baddeleyite-type TiO2 in P21/c was studied in PBE, where its E_form equals -2.98 eV per atom. Experiment gives TiO2 (rutile, P42/mnm) a formation enthalpy of -218 kcal/mol.

Li4AgCl5 in R-3m was studied in PBE, where its E_form equals -1.55 eV per atom.

Within SCAN, LaZn2 in Imma, No. 74 (remark: doubtful: it includes the strain energy of another functional's geometry) is found to have an E_form of -0.43 eV per atom. Experimentally, LaZn2 (Imma) has a formation enthalpy of -0.3493 eV/atom (powder, 298 K, solution calorimetry in liquid tin).

Within r2SCAN, PbHgSSe in Pmm2, No. 25 is found to have an E_form of -0.29 eV per atom.